Crystal & Space group & System & experiment & Method & Remark & Calculated band-gap energy [eV] \\
\hline
delafossite copper indium oxide & - & - & - & GGA-PBEsol & - & 0.40 \\
Sn2SeS3 & P-3m1 & sheet, 1 layer & - & PBE0@PBE & - & 2.67 \\
MgBe3O4 & Cm & (010) surface, 7.1 Å film & - & PBE0@PBE & - & 6.29 \\
MgGeTi2O6 & R3 & - & - & GW (G₀W₀@PBE) & - & 2.80 \\
NiAs-type CrTe & P63/mmc & (11-20) surface, 8.1 Å film & bulk CrTe (B8_1 (NiAs type), P63/mmc): band gap = 0 eV (metallic, no gap) & LDA & - & 0.00 \\
A-type yttrium oxide & - & (0001) surface, 11.8 Å thick film & bulk Y2O3 (Ia-3): band gap = 5.6 eV (approximate) & r²SCAN & - & 4.73 \\
rhombohedral Si3Ge3N8 & No. 166 & - & - & r²SCAN & - & 2.24 \\
Ti2AlC MAX phase & - & (11-20) surface, 4.6 Å thick film & bulk Ti2AlC (MAX phase, P63/mmc): band gap = 0 eV (a metal, no gap) & GGA-PBEsol & - & 0.00 \\
CoAl2 & I4/mmm & (001) surface, 4.1 Å film & - & WC & - & 0.00 \\
monoclinic GeSiN2S & No. 8 & - & - & HSE06+D3(BJ) & - & 4.22 \\
zinc-blende beryllium selenide & - & - & band gap = 4.2 eV & GW (G₀W₀@PBE) & - & 3.70 \\
zirconium titanate (ZrTiO4) & - & (100)-oriented film, roughly 8 angstroms thick & - & rSCAN & - & 3.28 \\
RbPb2AsBr2 & P-6m2 & - & - & GGA-PBEsol & doubtful: the gap is so narrow that the bands may be crossed or inverted & 0.08 \\
K2NiF4-type Sr2CrO4 & - & - & Sr2CrO4 (I4/mmm): band gap = 0.3 eV (film, in-plane optical conductivity) & GGA-PBEsol & - & 0.00 \\
orthorhombic SnHf2SiO8 & No. 44 & - & - & GGA-PBEsol & - & 2.49 \\
monoclinic In2Al3GaAs6 & No. 5 & - & - & HSE03 & - & 1.47 \\